First-principles data

compound; symmetry; case; method; remark; result; observed
MoW; Cmmm; on the lattice of TiW; PBE; without LO-TO splitting; maximum zone-center phonon frequency (no LO-TO splitting) 235 cm^-1; -
rhombohedral GaInO3; R-3; -; PBE; -; volume per atom 11.6 Å^3/atom; GaInO3 (P63/mmc): volume = 11.42 Å³/atom (diffraction)
rhombohedral ordered In0.25Al0.75Sb; R3m; on the lattice of InGa3Sb4; LDA; -; min. optical phonon freq. at Γ (imag. as negative) 31.48 cm^-1; -
orthorhombic ordered Cu3Sn0.5Ge0.5; Pmm2; -; PBE; -; "a-axis lattice constant 4.283 angstrom; unit-cell parameter b 5.539 angstrom; c lattice constant 4.669 angstrom; mass density 8.584 g/cm^3; ⟨dNN⟩ 2.630 angstrom; shortest bond length from Cu to its first coordination sphere 2.607 angstrom"; -
trigonal BaSi2; P-3m1; -; PBE; doubtful; Fermi velocity averaged over the Fermi surface 5.446 10⁵ m/s; -
tetragonal ordered Zr0.25Ti0.75Se2; P-4m2; -; r2SCAN; -; electronic density of states near the Fermi level (within about 0.4 eV) 0.273 states/eV per atom; -
orthorhombic N4NbTaZr2; Pmm2; +2% biaxial strain in the (001) plane, other dimensions held; LDA (VWN); -; electronic density of states near the Fermi level (within about 0.2 eV) 0.341 states/eV per atom; -
monoclinic AlGaPSb; Pm; -; PBE; -; volume per atom 25.1 Å^3/atom; -